DFT results

compound & space group & case & experiment & functional & remark & result \\
\hline
Zn$_2$IrTa(110) & F$\bar{4}$3m, #216 & 8.7-Å-thick slab & - & WC & doubtful: it includes the strain energy of another functional's geometry & surface formation energy 2.16 J/m^2 \\
CuY$_8$As$_3$Te$_4$ & R$\bar{3}$m, #166 & Se substitutional on Te (Se$_\text{Te}$) (site 1 of 2), site fraction 1/8 & - & PET-OMAD-S+D3(BJ) (machine-learned potential) & - & substitution energy E$_{sub}$ -0.72 eV \\
Al$_4$Pd$_3$AgMg$_2$ & P1, #1 & - & - & r²SCAN & - & Pd–neighbour distance averaged over the 11 closest atoms 2.817 Å \\
AgPt$_2$S$_4$ & I4$_1$/amd, #141 & Br substitutional on S (Br$_\text{S}$), site fraction 1/16 & - & HSE12s & - & density of states within about 0.4 eV of the Fermi energy 0.286 states/eV per atom \\
La$_8$P$_3$Se$_5$ & R$\bar{3}$m, #166 & neutral Se antisite on the P site (Se$_\text{P}$), 32-atom host supercell, chemical potentials taken from the elemental phases & - & PET-MAD-S 1.6 (machine-learned potential) & - & formation enthalpy -0.61 eV \\
AuPd$_2$Te$_6$ & P$\bar{3}$1m, #162 & - & - & GGA-PBEsol & - & mean atomic volume 24.3 Å3/atom \\
Sc$_2$YTe$_4$(001) & C2/m, #12 & 12.8-Å-thick slab & - & r2SCAN+SOC & doubtful: it includes the strain energy of another functional's geometry & surface formation energy 0.92 J/m^2 \\
Ni$_{12}$TiSb$_3$ & P4/mmm, #123 & Au substitutional on Ni (Au$_\text{Ni}$) (site 2 of 5), 8.33% Au substitution & - & LDA & - & density of states within about 0.4 eV of the Fermi energy 0.753 states/eV per atom \\
PtSbSe & P3m1 & (11-20) surface, 15.5 Å film & - & GGA-PBEsol & - & work function 4.95 eV \\
ordered W$_{0.4}$Mo$_{0.6}$S$_{1.2}$Se$_{0.8}$ & Cm, #8 & neutral W vacancy (V$_\text{W}$) (next to 3 S and 3 Se), 30-atom host supercell, chemical potentials taken from the elemental phases & - & r2SCAN+D3(BJ) & - & formation enthalpy 6.00 eV \\
Al$_2$AgAu$_2$La(10$\bar{1}$0) & P$\bar{3}$m1, #164 & 11.5-Å-thick slab & - & GGA-PBEsol & - & surface formation energy 1.43 J/m^2 \\
ordered In$_{1.5}$Al$_{0.5}$O$_3$ & P$\bar{6}$m2, #187 & Se substitutional on O (Se$_\text{O}$) (next to 4 In), site fraction 1/18 & - & MACE-MPA-0 (machine-learned potential) & - & substitution energy E$_{sub}$ 2.44 eV \\
Ta$_2$ScYN$_4$O$_2$ & Cm, #8 & - & - & GGA-PBEsol & - & Y–neighbour distance averaged over the 5 closest atoms 2.341 Å; Sc–neighbour distance averaged over the 5 closest atoms 2.195 Å \\
RbLiZnTe2 & I-4m2 & - & - & PBE0 & - & calculated bandgap energy 2.99 eV \\
Sc2Pd2Ag & P4/mbm & (100) surface, 14.7 Å film & - & GGA-PBEsol & doubtful & density of states within about 0.2 eV of the Fermi energy 0.778 states/eV per atom \\
PtCsF$_6$(11$\bar{2}$0) & R$\bar{3}$m, #166 & 12.0-Å-thick slab & - & vdW-DF3-opt2 & - & density of states within about 0.2 eV of the Fermi energy 1.725 states/eV per atom \\
Mg2ZrTi & P4mm & (110) surface, 8.4 Å film & - & SCAN+rVV10 & - & work function 3.62 eV \\
Bi$_2$Sr$_3$Ba$_3$SbCl$_3$ & Cm, #8 & - & - & r²SCAN & doubtful & CBM effective mass 0.45 m₀ \\
Bi2Ge3O9 & P63/m & B substituting for Ge, 1 in 6 & - & GGA-PBEsol & - & substitution energy E$_{sub}$ 0.05 eV \\
SrTiO$_3$ (strontium titanium oxide) & R$\bar{3}$c, #167 & neutral O vacancy (V$_\text{O}$), 40 atoms/cell & undoped SrTiO3 (Pm-3m): band gap = 3.2 eV (powder, photoelectrochemical photocurrent spectrum) & B3LYP & - & calculated widest band gap in the vicinity of the Fermi level 2.124 eV; calculated electronic gap between occupied and empty levels 0.000 eV; largest atomic spin magnetic moment 0.172 μ_B \\
Cu$_2$CaSi(10$\bar{1}$0) & R$\bar{3}$m, #166 & 3.5-Å-thick slab & - & SCAN+rVV10 & - & density of states within about 0.2 eV of the Fermi energy 0.322 states/eV per atom \\
Sc$_5$Si$_3$ & P6$_3$/mcm, #193 & Bi substitutional on Sc (Bi$_\text{Sc}$) (15-fold site), site fraction 1/20 & - & HSE & - & substitution energy E$_{sub}$ 2.17 eV \\
Zn$_6$Ni & Cmcm, #63 & - & - & r²SCAN & - & density of states within about 0.4 eV of the Fermi energy 0.255 states/eV per atom \\
Pt$_2$Mo(001) & Immm, #71 & 16.5-Å-thick slab & - & r²SCAN & - & average nearest-neighbor distance 2.714 Å; geometric slab thickness excluding atomic radii 15.06 Å; shortest interatomic distance 2.688 Å \\
ordered Hg$_{0.5}$Zn$_{0.5}$Te & P2, #3 & Li substitutional on Zn (Li$_\text{Zn}$) (site 2 of 2), site fraction 1/6 & - & r2SCAN+D3(BJ)-ATM & - & substitution energy E$_{sub}$ -0.25 eV \\
Zn$_3$CuNb$_2$ & P6$_3$/mmc, #194 & neutral Nb vacancy (V$_\text{Nb}$), 36 atoms/cell & - & GGA-PBEsol & - & density of states within about 0.4 eV of the Fermi energy 0.729 states/eV per atom \\
RhTa & P4/nmm, #129 & - & - & LDA & - & density of states within about 0.4 eV of the Fermi energy 0.855 states/eV per atom \\
Cs$_2$OsCl$_6$ (caesium hexachloroosmate(IV)) & Fm$\bar{3}$m, #225 & (111) facet, 11.7-Å-thick slab & - & TASK & - & total magnetic moment per atom 0.22 μB/atom \\
IrNi5 & P-62m & (10-10) surface, 11.3 Å film & - & HSE03 & doubtful: it includes the strain energy of another functional's geometry & surface formation energy 1.49 J/m^2 \\
La2Ni3GaGe4 & P-4m2 & - & - & GAM & - & density of states within about 0.4 eV of the Fermi energy 0.462 states/eV per atom \\
BAl$_4$PAs$_4$ & Cm, #8 & - & - & GGA-PBEsol & - & calculated bandgap energy 0.42 eV \\
wurtz-stannite HgCu$_2$SiS$_4$ & - & Te substitutional on Si (Te$_\text{Si}$), site fraction 1/4 & - & r2SCAN+rVV10 & - & substitution energy E$_{sub}$ 3.65 eV \\